| Crystal | Space group | Case | Method | Remark | Result | measured |
|---|---|---|---|---|---|---|
| delafossite CuGaO2 | R-3m | Pd substituting for Cu, 14.3% Pd | HSE06 | doubtful | calculated widest gap in the density of states around EF 0.927 eV | undoped CuGaO2 (R-3m): band gap = 2.55 eV (powder, optical absorption) |
| CuBS2 | No. 122 | Cd substituting for B, substitution level 1/10 | HSE06 | - | calculated widest gap in the density of states around EF 2.878 eV; calculated energy gap between occupied and unoccupied states 0.000 eV | undoped CuBS2 (I-42d): band gap = 3.61 eV (powder, UV-Vis diffuse reflectance) |
| MgCd7Te8 | No. 121 | In substituting for Cd (site 3 of 3), substitution level 1/14 | HSE06 | - | calculated widest gap in the density of states around EF 1.302 eV; calculated energy gap between occupied and unoccupied states 0.000 eV | - |
| Cd3HgTe4 | No. 38 | - | HSE06 | - | calculated widest gap in the density of states around EF 0.958 eV; calculated energy gap between occupied and unoccupied states 0.958 eV | Cd0.75Hg0.25Te (alloy, F-43m): optical gap = 1.03 eV (film, electrodeposited, annealed at 300 C, optical absorption) |
| iron disilicide | No. 64 | Be substituting for Si (site 1 of 2), 6.25% Be substitution | TASK | - | calculated widest gap in the density of states around EF 0.297 eV; calculated energy gap between occupied and unoccupied states 0.297 eV | undoped FeSi2 (β, Cmce): band gap = 0.86 eV (77 K, indirect, optical measurements) |
| Ba2H3Br | No. 164 | Se substituting for Br, substitution level 1/9 | LDA | doubtful: the k-mesh, or the interpolation on it, may be too coarse | calculated widest gap in the density of states around EF 1.881 eV | - |
| BeZnSe2 | No. 8 | neutral Se interstitial, 32-site supercell | r2SCAN | - | calculated widest gap in the density of states around EF 2.510 eV; calculated energy gap between occupied and unoccupied states 2.510 eV | - |
| zircon (ZrSiO4) | - | Pd substituting for Zr, substitution level 1/6 | r2SCAN | - | calculated widest gap in the density of states around EF 3.139 eV; calculated energy gap between occupied and unoccupied states 0.777 eV | undoped ZrSiO4 (body-centred tetragonal, I41/amd): band gap = 6.5 eV (approximate) |
| CuCdAlS3 | Cm | - | HSE06 | - | calculated widest gap in the density of states around EF 1.999 eV; calculated energy gap between occupied and unoccupied states 1.999 eV | - |
| B3 beryllium selenide | - | - | r2SCAN | - | calculated widest gap in the density of states around EF 3.129 eV; calculated energy gap between occupied and unoccupied states 3.129 eV | band gap = 4.2 eV |
| ScIn3GaN5 | No. 160 | Al substituting for In (site 1 of 3), substitution level 1/9 | r2SCAN | - | calculated widest gap in the density of states around EF 0.933 eV; calculated energy gap between occupied and unoccupied states 0.933 eV | - |
| Ga2SSe2 | No. 9 | neutral Se vacancy (site 1 of 2), 30-site supercell | OFR2 | - | calculated widest gap in the density of states around EF 1.517 eV; calculated energy gap between occupied and unoccupied states 1.517 eV | - |
| Fr3LuF6 | No. 87 | neutral F vacancy (4-fold site), 30-site supercell | HSE06 | - | calculated widest gap in the density of states around EF 5.714 eV; calculated energy gap between occupied and unoccupied states 0.652 eV; cell spin magnetic moment 1 μ_B; maximum spin magnetic moment on a single atom 0.036 μ_B | - |
| orthorhombic magnesium silicon nitride | No. 33 | Na substituting for Mg, substitution level 1/8 | HSE06 | - | calculated widest gap in the density of states around EF 3.865 eV; calculated energy gap between occupied and unoccupied states 1.084 eV; cell spin magnetic moment 1 μ_B; maximum spin magnetic moment on a single atom 0.471 μ_B | undoped MgSiN2 (Pna21): band gap = 5.6 eV (X-ray emission and absorption) |
| PbSnS2 | P-1 | Sb substituting for Sn, 1 in 8 | HSE06 | doubtful: the cells may differ in a second way, such as a distortion that only some of them made, so their differences needn't come from the stated change | calculated widest gap in the density of states around EF 0.607 eV | undoped PbSnS2 (Pnma): optical gap = 1.05 eV |
| RuFeP4 | No. 10 | neutral Ru-on-Fe antisite, 24-site supercell | M06-HF | - | calculated widest gap in the density of states around EF 4.767 eV; calculated energy gap between occupied and unoccupied states 4.767 eV | - |